DFT results

We ran GGA-PBEsol on NiAgCu2 (P4/mmm) and found that its lattice constant a is 3.715 Å, its lattice constant c is 3.591 Å, its density is 9.836 g/cm³ and its mean distance to the nearest neighbour is 2.584 Å.
When HfZrC2 (P4/mmm) is calculated with GGA-PBEsol, the lattice constant a is 3.280 Å, the lattice constant c is 4.637 Å, the density is 9.778 g/cm³ and the mean distance to the nearest neighbour is 2.319 Å.
We ran GGA-PBEsol on rock-salt lanthanum phosphide (Fm-3m) and found that its lattice constant a is 5.978 Å, its density is 5.281 g/cm³, its mean distance to the nearest neighbour is 2.989 Å, its shortest distance from La to its first shell of neighbours is 2.989 Å and its longest distance from La to its first shell of neighbours is 2.989 Å. Experiment gives it a = 6.025 Å (NaCl type) and a density of 5.22 g/cm³.
We ran GGA-PBEsol on alpha-cesium chloride and found that its lattice constant a is 4.071 Å, its density is 4.143 g/cm³ and its mean distance to the nearest neighbour is 3.526 Å. Experimentally, it has a = 4.11 Å (CsCl type, 298 K) and a density of 3.99 g/cm³ (CsCl structure, 295 K).
We ran GGA-PBEsol on rock-salt TiN (Fm-3m) (at 5 GPa) and found that its lattice constant a is 4.182 Å, its density is 5.619 g/cm³, its mean distance to the nearest neighbour is 2.091 Å, its shortest distance from N to its first shell of neighbours is 2.091 Å, its longest distance from N to its first shell of neighbours is 2.091 Å and its change in volume is -1.596 %. As measured, TiN (cubic (fcc), Fm-3m) at ambient pressure has a density of 5.4 g/cm³. As measured, TiN (fcc rocksalt, Fm-3m) at ambient pressure has a = 4.242 Å (ceramic, X-ray diffraction).
We ran GGA-PBEsol on delafossite silver indium oxide (R-3m) (P = 5 GPa) and found that its lattice constant a is 3.229 Å, its lattice constant c is 18.73 Å, its density is 7.500 g/cm³, its mean distance to the nearest neighbour is 2.068 Å, its shortest distance from Ag to its first shell of neighbours is 2.038 Å and its longest distance from Ag to its first shell of neighbours is 2.038 Å. Measurements on AgInO2 (3-layer polytype, R-3m) at ambient pressure find a = 3.277, c = 18.887 Å (powder XRD).
When L12 MgAg3 is calculated with GGA-PBEsol, the lattice constant a is 4.079 Å, the density is 8.516 g/cm³, the mean distance to the nearest neighbour is 2.884 Å, the shortest distance from Ag to its first shell of neighbours is 2.884 Å and the longest distance from Ag to its first shell of neighbours is 2.884 Å. In the lab, it shows a = 4.109 Å (diffraction).
When α-molybdenum diboride (P = 5 GPa) is calculated with GGA-PBEsol, the lattice constant a is 3.007 Å, the lattice constant c is 3.259 Å, the density is 7.647 g/cm³, the mean distance to the nearest neighbour is 1.951 Å, the shortest distance from Mo to its first shell of neighbours is 2.381 Å and the longest distance from Mo to its first shell of neighbours is 2.381 Å. Experiment gives MoB2 (AlB2 type, P6/mmm) at ambient pressure a = 3.05, c = 3.113 Å (high-temperature form). Experiment gives MoB2 (hexagonal, P6/mmm) at ambient pressure a density of 7.8 g/cm³.
When wurtzite boron nitride (+0.8% biaxial strain parallel to (11-20)) is calculated with GGA-PBEsol, the lattice constant a is 2.557 Å, the lattice constant c is 4.239 Å, the density is 3.452 g/cm³, the mean distance to the nearest neighbour is 1.563 Å, the shortest distance from B to its first shell of neighbours is 1.563 Å and the longest distance from B to its first shell of neighbours is 1.588 Å. Experiment gives unstrained BN (wurtzite, P63mc) a = 2.55 Å (300 K) and a density of 3.49 g/cm³ (calculated from X-ray data).
We ran GGA-PBEsol on ε-iron monosilicide (P213) (P = 16 GPa) and found that its lattice constant a is 4.322 Å, its density is 6.907 g/cm³, its mean distance to the nearest neighbour is 2.226 Å, its shortest distance from Fe to its first shell of neighbours is 2.226 Å, its longest distance from Fe to its first shell of neighbours is 2.652 Å and its change in volume is -5.640 %. Measurements on FeSi (P213) at ambient pressure find a density of 6.162 g/cm³ (X-ray). Measurements on FeSi (cubic, P213) at ambient pressure find a = 4.489 Å.
When B1 barium selenide is calculated with GGA-PBEsol, the lattice constant a is 6.557 Å, the density is 5.096 g/cm³, the mean distance to the nearest neighbour is 3.279 Å, the shortest distance from Se to its first shell of neighbours is 3.279 Å and the longest distance from Se to its first shell of neighbours is 3.279 Å. Measurements on BaSe (Fm-3m) find a = 6.61 Å (rock salt, X-ray diffraction) and a density of 5.02 g/cm³ (B1).
When rutile zinc difluoride is calculated with GGA-PBEsol, the lattice constant a is 4.721 Å, the lattice constant c is 3.138 Å, the density is 4.908 g/cm³, the mean distance to the nearest neighbour is 2.028 Å, the shortest distance from F to its first shell of neighbours is 2.028 Å and the longest distance from F to its first shell of neighbours is 2.044 Å. Experiment gives ZnF2 (P42/mnm) a = 4.703, c = 3.134 Å (296 K) and a density of 4.9 g/cm³ (tetragonal).
We ran GGA-PBEsol on ScInN2 (P-4m2) (-2% biaxial strain parallel to (001)) and found that its lattice constant a is 3.424 Å, its lattice constant c is 4.971 Å, its density is 5.350 g/cm³, its mean distance to the nearest neighbour is 2.098 Å, its shortest distance from In to its first shell of neighbours is 2.152 Å and its longest distance from In to its first shell of neighbours is 2.152 Å.
We ran GGA-PBEsol on MgZnO2 (P-6m2) and found that its lattice constant a is 3.472 Å, its lattice constant c is 4.281 Å, its density is 4.522 g/cm³, its mean distance to the nearest neighbour is 2.004 Å, its shortest distance from Zn to its first shell of neighbours is 2.004 Å and its longest distance from Zn to its first shell of neighbours is 2.141 Å.
We ran GGA-PBEsol on NbAs2 (C2/m) and found that its lattice constant a is 9.338 Å, its lattice constant b is 3.362 Å, its lattice constant c is 7.773 Å, its density is 7.584 g/cm³, its mean distance to the nearest neighbour is 2.598 Å and its β of the conventional cell is 119.4 °. Measurements on it find a = 9.356, b = 3.383, c = 7.797 Å (powder X-ray diffraction, on the paper's own axes) and a density of 7.41 g/cm³ (monoclinic).
When indium(III) nitride (InN) is calculated with GGA-PBEsol, the lattice constant a is 3.541 Å, the lattice constant c is 5.721 Å, the density is 6.889 g/cm³, the mean distance to the nearest neighbour is 2.159 Å, the shortest distance from In to its first shell of neighbours is 2.159 Å and the longest distance from In to its first shell of neighbours is 2.167 Å. Measurements on InN (P63mc) find a = 3.533, c = 5.693 Å (300 K) and a density of 6.81 g/cm³ (298 K).
We ran r2SCAN meta-GGA on inverse perovskite potassium auride oxide and found that its lattice constant a is 5.229 Å, its density is 3.837 g/cm³ and its mean distance to the nearest neighbour is 2.831 Å. Experiment gives it a = 5.24 Å (X-ray diffraction).
We ran GGA-PBEsol on antifluorite lithium selenide (+1% strain applied along the [111] axis) and found that its lattice constant a is 5.966 Å, its density is 2.904 g/cm³, its mean distance to the nearest neighbour is 2.579 Å, its shortest distance from Se to its first shell of neighbours is 2.579 Å, its longest distance from Se to its first shell of neighbours is 2.598 Å and its mean transverse strain is -0.178 %. As measured, unstrained Li2Se (Fm-3m) has a = 6.017 Å (295 K) and a density of 2.91 g/cm³.
We ran GGA-PBEsol on B2AsSb (R3m) and found that its lattice constant a is 3.546 Å, its lattice constant c is 17.41 Å, its density is 5.738 g/cm³, its mean distance to the nearest neighbour is 2.116 Å, its shortest distance from As to its first shell of neighbours is 2.055 Å and its longest distance from As to its first shell of neighbours is 2.149 Å.
We ran GGA-PBEsol on gold diantimonide (AuSb2) (Pa-3) (P = 8 GPa) and found that its lattice constant a is 6.503 Å, its density is 10.64 g/cm³, its mean distance to the nearest neighbour is 2.694 Å, its shortest distance from Sb to its first shell of neighbours is 2.694 Å, its longest distance from Sb to its first shell of neighbours is 2.843 Å and its change in volume is -7.357 %. Measurements on AuSb2 (C2 (pyrite type), Pa-3) at ambient pressure find a = 6.65 Å (diffraction). Measurements on AuSb2 (aurostibite, Pa-3) at ambient pressure find a density of 9.98 g/cm³ (synthetic).
When zinc-blende boron phosphide (F-43m) is calculated with GGA-PBEsol, the lattice constant a is 4.523 Å, the density is 3.000 g/cm³, the mean distance to the nearest neighbour is 1.958 Å, the shortest distance from P to its first shell of neighbours is 1.958 Å and the longest distance from P to its first shell of neighbours is 1.958 Å. When it is measured, a = 4.537 Å (zinc blende) and the density is 2.97 g/cm³ (sphalerite, theoretical (X-ray) density).
When NaNCO (R3m) (+0.5% biaxial strain in the (0001) plane) is calculated with r2SCAN meta-GGA, the lattice constant a is 3.579 Å, the lattice constant c is 15.04 Å, the density is 1.942 g/cm³, the mean distance to the nearest neighbour is 1.505 Å, the shortest distance from N to its first shell of neighbours is 1.186 Å and the longest distance from N to its first shell of neighbours is 1.186 Å. Experiment gives unstrained NaNCO (F5_1 type, R3m) a density of 1.937 g/cm³. Experiment gives unstrained NaNCO (R3m) a = 3.576, c = 15.1 Å.
When zinc-blende mercuric telluride is calculated with GGA-PBEsol, the lattice constant a is 6.518 Å, the density is 7.873 g/cm³, the mean distance to the nearest neighbour is 2.822 Å and the mean distance from Te to its 4 nearest neighbours is 2.822 Å. Experimentally, it has a = 6.456 Å (zincblende, 300 K) and a density of 8.17 g/cm³.
When zinc(II) oxide (ZnO) (P = 7.5 GPa) is calculated with GGA-PBEsol, the lattice constant a is 3.188 Å, the lattice constant c is 5.144 Å, the density is 5.968 g/cm³, the mean distance to the nearest neighbour is 1.943 Å, the shortest distance from O to its first shell of neighbours is 1.943 Å and the longest distance from O to its first shell of neighbours is 1.950 Å. When ZnO (P63mc) at ambient pressure is measured, a = 3.249 Å. When ZnO (hexagonal, P63mc) at ambient pressure is measured, the density is 5.66 g/cm³.
We ran GGA-PBEsol on AlBPSb (P3m1) (+2.4% uniaxial strain along [0001]) and found that its lattice constant a is 3.737 Å, its lattice constant c is 6.486 Å, its density is 4.034 g/cm³, its mean distance to the nearest neighbour is 2.167 Å, its shortest distance from B to its first shell of neighbours is 2.007 Å and its longest distance from B to its first shell of neighbours is 2.007 Å.
We ran GGA-PBEsol on gallium(III) nitride (GaN) (-1.5% biaxial strain parallel to (0001)) and found that its lattice constant a is 3.135 Å, its lattice constant c is 5.225 Å, its density is 6.252 g/cm³, its mean distance to the nearest neighbour is 1.929 Å, its shortest distance from N to its first shell of neighbours is 1.929 Å and its longest distance from N to its first shell of neighbours is 1.947 Å. In experiments on unstrained GaN (hexagonal, P63mc), the density is 6.1 g/cm³ (293 K). In experiments on unstrained GaN (wurtzite, P63mc), a = 3.19, c = 5.19 Å (300 K).
We ran GGA-PBEsol on alpha-Ta2C (P-3m1) (at 9 GPa) and found that its lattice constant a is 3.063 Å, its lattice constant c is 4.873 Å, its density is 15.68 g/cm³, its mean distance to the nearest neighbour is 2.160 Å, its shortest distance from Ta to its first shell of neighbours is 2.160 Å and its longest distance from Ta to its first shell of neighbours is 2.160 Å. Experimentally, Ta2C (Mo2C type, P-3m1) at ambient pressure has a density of 15.05 g/cm³ (x-ray). Experimentally, Ta2C (hcp, P-3m1) at ambient pressure has a = 3.105, c = 4.944 Å.
When barium nitride hydride (Ba2NH) (R-3m) is calculated with GGA-PBEsol, the lattice constant a is 3.967 Å, the lattice constant c is 20.44 Å, the density is 5.178 g/cm³, the mean distance to the nearest neighbour is 2.798 Å, the shortest distance from N to its first shell of neighbours is 2.737 Å and the longest distance from N to its first shell of neighbours is 2.737 Å. In experiments on it, a = 4.026, c = 20.493 Å (293 K, diffraction).
We ran GGA-PBEsol on cesium auride (CsAu) (Pm-3m) and found that its lattice constant a is 4.150 Å, its density is 7.665 g/cm³, its mean distance to the nearest neighbour is 3.594 Å, its shortest distance from Cs to its first shell of neighbours is 3.594 Å and its longest distance from Cs to its first shell of neighbours is 3.594 Å. When CsAu (Pm-3m) is measured, a = 4.258 Å (293 K, diffraction) and the density is 7.065 g/cm³ (CsCl type).
We ran GGA-PBEsol on rock-salt barium sulphide (Fm-3m) (P = 1.5 GPa) and found that its lattice constant a is 6.279 Å, its density is 4.544 g/cm³, its mean distance to the nearest neighbour is 3.140 Å, its shortest distance from S to its first shell of neighbours is 3.140 Å, its longest distance from S to its first shell of neighbours is 3.140 Å and its change in volume is -2.953 %. In experiments on BaS (Fm-3m) at ambient pressure, the density is 4.25 g/cm³. In experiments on BaS (rock salt, Fm-3m) at ambient pressure, a = 6.39 Å.
We ran GGA-PBEsol on MgZn2O3 (I-4m2) and found that its lattice constant a is 3.242 Å, its lattice constant c is 13.52 Å, its density is 4.744 g/cm³, its mean distance to the nearest neighbour is 1.972 Å, its shortest distance from Zn to its first shell of neighbours is 1.977 Å and its longest distance from Zn to its first shell of neighbours is 1.980 Å.
When BeZnS2 (P-4m2) is calculated with GGA-PBEsol, the lattice constant a is 3.588 Å, the lattice constant c is 5.156 Å, the density is 3.464 g/cm³, the mean distance to the nearest neighbour is 2.170 Å, the shortest distance from Zn to its first shell of neighbours is 2.297 Å and the longest distance from Zn to its first shell of neighbours is 2.297 Å.